Compound & Symmetry & Case & experimental value & Functional & Remark & Result \\
\hline
WTiO4 & Pmn2_1 & P = 4 GPa & - & MACE-MPA-0 (machine-learned potential) & doubtful: it relaxed to a cell whose proportions differ from the given one's by over 8% & volume per atom 11.3 A^3/atom \\
SnO & - & sheet, +1% uniaxial strain along a shortest lattice vector & - & PBE+D3(BJ) & - & E_strain -0.035 meV atom⁻¹; uniaxial stress as force per unit width (positive for tension) -0.032 N/m \\
ReSSe & P6_3mc & - & - & PBE+D3(BJ) & - & wavenumber of the lowest-lying optical phonon at the Brillouin zone centre (negative if imaginary) 24.77 cm⁻¹ \\
CaH2O2 & - & sheet & - & GGA-PBE & - & vertical distance between the top and bottom atoms 4.217 angstrom; lattice parameter along the a axis 3.630 angstrom; ⟨d⟩ from the Ca site to its 6 NNs 2.386 angstrom \\
NaLaMn2O6 & P4/mmm & - & - & MACE-MPA-0 (machine-learned potential) & not the ground state & volume per atom 11.5 A^3/atom \\
Pb4Sb2S5Te2 & R-3m & under uniaxial strain of -1.6% in the [1-100] direction & - & rev-vdW-DF2 & doubtful: the gap is so narrow that the bands may be inverted & harmonic mean of the directional hole effective masses 0.100 m_0 \\
GaAlSe3 & R-3 & - & - & PBE+D3(BJ) & - & calculated band gap 0.00 eV \\
Fe2Co2N & P4/mmm & - & - & optB88-vdW & - & magnetic moment 1.52 μB/atom \\
NaNO3 & R32 & - & NaNO3 (trigonal, R-3c): density 2.26 g/cm³ (single crystal) & GGA-PBE & - & lattice parameter along the a axis 5.122 angstrom; c-axis lattice parameter 8.894 angstrom; density 2.095 g/cc; mean NN distance 1.507 angstrom; smallest first-neighbour distance of oxygen 1.268 angstrom; maximum distance from O to its first-shell neighbors 1.268 angstrom \\
VW2MoSi8 & P2/m & +2% biaxial strain in the (010) plane & - & GGA-PBE & - & density of states within about 0.4 eV of the Fermi energy 0.269 states/eV per atom; E_strain 16.67 meV atom⁻¹; avg. in-plane stress (+ = tension) 9.487 GPa \\
GeSn5N8 & Pm & - & - & rev-vdW-DF2 & doubtful & harmonic mean of the directional hole effective masses 2.103 m_0 \\
Nb2CSi & Pmmn & P = 12 GPa & - & r²SCAN & - & lattice parameter along the a axis 3.072 angstrom; cell length b 4.710 angstrom; c-axis lattice parameter 7.439 angstrom; density 6.971 g/cc; mean NN distance 2.217 angstrom; smallest first-neighbour distance of carbon 2.098 angstrom \\
SnSi2 & P-3m1 & - & - & GFN1-xTB (tight binding) & - & stiffness matrix element C44 25.07 GPa \\
Cu5ZnP2BiAs & Amm2 & - & - & GGA-PBE & - & volume per atom 16.9 A^3/atom \\
MgS & P6_3mc & - & MgS (Fm-3m): volume 17.61 Å³/atom (diffraction) & r²SCAN & - & volume per atom 22.6 A^3/atom \\
Zn3HgSeTe3 & R3m & - & - & Stillinger-Weber (force field) & - & G_VRH 19.53 GPa; E_VRH 52.20 GPa; stiffness matrix element C11 77.81 GPa; stiffness matrix element C12 39.80 GPa; stiffness matrix element C13 39.05 GPa; stiffness matrix element C33 88.80 GPa \\